We ran rev-vdW-DF2 on SnGeC2 (Cm) (+0.5% biaxial strain in the (001) plane) and found that its calculated smallest direct gap is 2.092 eV.

When orthorhombic ordered Ga₀.₅Al₀.₅N (Pmn2₁, No. 31) is calculated with r2SCAN, the formation energy is -1.18 eV per atom.

We ran r2SCAN on tetragonal Hf1 O6 Pb2 Ti1 (P4/mmm, No. 123) (external pressure of 8 GPa) (remark: doubtful) and found that its mean electron effective mass is 0.77 electron masses.

We ran MACE-MPA-0 (machine-learned potential) on monoclinic Al1 Ga1 Gd2 O6 (Cm, No. 8) (remark: without LO-TO splitting) and found that its highest zone-center phonon frequency is 659 cm⁻¹.

When cubic CaB₆ (calcium boride) (Pm3̄m, No. 221) (-2.25% uniaxial strain parallel to [001]) is calculated with PBE, the energy relative to the unstrained cell is 7.392 meV/atom and the uniaxial stress, positive in tension is -10.25 GPa.

When monoclinic Ga1 N4 Sc2 Y1 (Cm, No. 8) (external pressure of 4 GPa) is calculated with PBEsol, the volume is 11.4 Å³ per atom.

When monoclinic Ge1 N4 Si1 Zn2 (P2₁, No. 4) (under biaxial strain of +4.5% in the (100) plane) is calculated with PBE, the lattice constant a is 5.265 Å, the lattice constant b is 5.384 Å, the lattice constant c is 6.694 Å, the density is 5.032 g/cm³, the mean distance to the nearest neighbour is 1.884 Å and the shortest distance from Ge to its first shell of neighbours is 1.888 Å.

We ran PET-OMat-S (machine-learned potential) on cubic Al12 W1 (Im3̄, No. 204) and found that its volume is 16.8 Å³ per atom.

We ran PBE on CuAg7O4 (R-3m) (remark: doubtful: it includes the strain energy of another functional's geometry) and found that its formation energy is -0.11 eV per atom.

We ran PBE+U on hexagonal Cr3 Mg2 O8 (P6₃mc, No. 186) and found that its formation energy is -2.38 eV per atom.

In the lab, Mg (P63/mmc) shows a volume of 23.79 Å³/atom (diffraction). We ran PBE on Mg (Im-3m) and found that its volume is 22.8 Å³ per atom.

Experiment gives ZnS (P63mc) a volume of 19.81 Å³/atom (diffraction). We ran PBE+D3 on wurtzite ZnS (P63mc) and found that its volume is 19.9 Å³ per atom.

When rhombohedral Al4 C5 Hf1 Ti1 (R3m, No. 160) is calculated with PBEsol, the density of states within about 0.4 eV of the Fermi level is 0.172 states/eV per atom.

When BaTe (Fm-3m) is measured, the volume is 42.62 Å³/atom (diffraction). We ran rSCAN on rock-salt barium monotelluride and found that its volume is 44.3 Å³ per atom.

We ran CHGNet 0.3.0 (machine-learned potential) on C2Si (P3m1) (-1.2% biaxial strain in the (0001) plane) and found that its volume is 8.5 Å³ per atom.

When La2GaAlO6 (C2/m) (-0.5% biaxial strain in the (001) plane) is calculated with SevenNet-0 (machine-learned potential), the energy relative to the unstrained cell is 0.572 meV/atom and the mean in-plane stress, positive in tension is -1.578 GPa.

We ran LAK on CaH12O6Br2 (P321) (+1% uniaxial strain along [0001], other dimensions held) and found that its calculated band gap is 4.47 eV.

We ran r2SCAN on BaAg2ZrTe4 (Cmm2) (+3% uniaxial strain along [100]) and found that its volume is 35.4 Å³ per atom.

We ran PBE on rhombohedral ScAlO₃ (scandium orthoaluminate) (R3c, No. 161) (remark: doubtful) and found that its mean electron effective mass is 2.79 electron masses.

We ran r2SCAN on tetragonal Al1 Ca2 O6 Ta1 (I4/m, No. 87) and found that its calculated band gap is 4.60 eV.

We ran revPBE on cubic Co1 Cu1 In1 Ni1 (F4̄3m, No. 216) (remark: doubtful: it includes the strain energy of another functional's geometry) and found that its formation energy is 0.26 eV per atom.

When orthorhombic Co2 Hf1 Si2 W1 (Pmc2₁, No. 26) is calculated with PBEsol (remark: doubtful: it includes the strain energy of another functional's geometry), the formation energy is -0.71 eV per atom.

We ran LDA on trigonal Mo1 S1 Se3 V1 (P3m1, No. 156) (external pressure of 1 GPa) and found that its net magnetic moment is 0.06 μB per atom.

When orthorhombic Cd1 Cs1 F2 I1 (Pmmm, No. 47) (under biaxial strain of -0.5% in the (001) plane) is calculated with PBE0@PBE, the calculated band gap is 3.92 eV.